First-principles data

compound; symmetry; system; method; remark; result; experimental value
L12 Pt3Zn; Pm-3m, #221; -; TPSS; -; density of states within about 0.2 eV of the Fermi level 0.910 states/eV per atom; -
cubic Fe; Fm-3m, #225; -; DFT (r2SCAN); doubtful; "density of states within about 0.2 eV of the Fermi level 1.542 states/eV per atom; mean Fermi velocity 3.890 10⁵ m/s"; -
orthorhombic Ta2Nb3C2N3; Amm2, #38; biaxial ε∥ = -1%, (001) plane; RPBE; -; density of states within about 0.2 eV of the Fermi level 0.491 states/eV per atom; -
Ta2NbMoC4; Cm; +2.4% biaxial strain in the (001) plane, other dimensions held; optB88-vdW; -; density of states within about 0.2 eV of the Fermi level 0.314 states/eV per atom; -
trigonal CuBr2; P-3m1, #164; -; DFT-LDA; -; "density of states within about 0.2 eV of the Fermi level 1.908 states/eV per atom; mean Fermi velocity 1.522 10⁵ m/s; largest spin moment on one atom 0.000 μB"; CuBr2 (C2/m): ordered moment = 0.39 μB (for Cu, at 1.8 K, by neutron diffraction, on a powder)
orthorhombic YVCoCu; Amm2, #38; same cell size and shape as YVCoAu; DFT (PBEsol); doubtful; density of states within about 0.2 eV of the Fermi level 0.662 states/eV per atom; -
hexagonal WReS4; P-6m2, #187; under 6 GPa; MS2; -; density of states within about 0.2 eV of the Fermi level 0.556 states/eV per atom; -
tetragonal IrPtAgAl; P4mm, #99; -; WC; -; "density of states within about 0.2 eV of the Fermi level 0.668 states/eV per atom; mean Fermi velocity 4.640 10⁵ m/s"; -
cubic Cr6GaPb; Pm-3, #200; -; WC; -; density of states within about 0.2 eV of the Fermi level 0.785 states/eV per atom; -
In4GaBi5; R3m; +2.25% biaxial strain in the (0001) plane; PBE+D3(BJ); doubtful; density of states within about 0.2 eV of the Fermi level 0.122 states/eV per atom; -
orthorhombic VW2; Fmmm, #69; biaxial ε∥ = -1.6%, (001) plane; DFT (PBEsol); -; "density of states within about 0.2 eV of the Fermi level 0.533 states/eV per atom; mean Fermi velocity 6.584 10⁵ m/s; energy relative to the unstrained cell 11.73 meV/atom; mean in-plane stress, positive in tension -8.215 GPa"; -
orthorhombic Ti2TaVSi4; Pmmm, #47; uniaxially strained by -1.5% along [010]; LDA+SOC; -; density of states within about 0.2 eV of the Fermi level 0.574 states/eV per atom; -
B32 LiAl; -; -; WC; -; "density of states within about 0.2 eV of the Fermi level 0.176 states/eV per atom; mean Fermi velocity 5.503 10⁵ m/s"; -
orthorhombic In2AuSb3; Imm2, #44; -; PBE+D3; -; density of states within about 0.2 eV of the Fermi level 0.447 states/eV per atom; -
rock-salt TiN; Fm-3m; -; DFT (r2SCAN); -; "density of states within about 0.2 eV of the Fermi level 0.411 states/eV per atom; mean Fermi velocity 7.248 10⁵ m/s"; -
rhombohedral HgGeAsBi; R3m, #160; -; rSCAN; -; "density of states within about 0.2 eV of the Fermi level 0.540 states/eV per atom; mean Fermi velocity 3.555 10⁵ m/s"; -
tetragonal CaCuTiO4; I4mm, #107; -; PBE+U; doubtful; density of states within about 0.2 eV of the Fermi level 0.091 states/eV per atom; -
tetragonal Bi2NiAlO6; P4/mmm, #123; -; DFT (PBE); -; "density of states within about 0.2 eV of the Fermi level 0.102 states/eV per atom; spin polarisation near the Fermi level 3.48 %; largest spin moment on one atom 0.187 μB"; -
rhombohedral Cr2VWMn4; R-3m, #166; biaxial ε∥ = +0.75%, (0001) plane; DFT (PBEsol); -; "density of states within about 0.2 eV of the Fermi level 1.334 states/eV per atom; energy relative to the unstrained cell 1.579 meV/atom; mean in-plane stress, positive in tension 3.002 GPa"; -
CoVSe4; Cmmm; on the lattice of CoVS4; PW91; -; density of states within about 0.2 eV of the Fermi level 0.632 states/eV per atom; -
hexagonal Li2AuAgSn2; P-6m2, #187; +2% biaxial strain parallel to (0001), zero out-of-plane strain; RPBE+D3; -; "density of states within about 0.2 eV of the Fermi level 0.295 states/eV per atom; energy relative to the unstrained cell 7.432 meV/atom; mean in-plane stress, positive in tension 2.681 GPa"; -
tetragonal Si2CGe; P-4m2, #115; biaxial ε∥ = -2%, (001) plane; LDA (VWN); -; density of states within about 0.2 eV of the Fermi level 0.243 states/eV per atom; -
Mn3FeSi4; R3; -; DFT (PBE); -; "density of states within about 0.2 eV of the Fermi level 0.710 states/eV per atom; spin polarisation near the Fermi level -52.94 %; largest spin moment on one atom 0.898 μB"; -
monoclinic SrZn2N2; P2/m, #10; -; optB88-vdW; -; density of states within about 0.2 eV of the Fermi level 0.215 states/eV per atom; -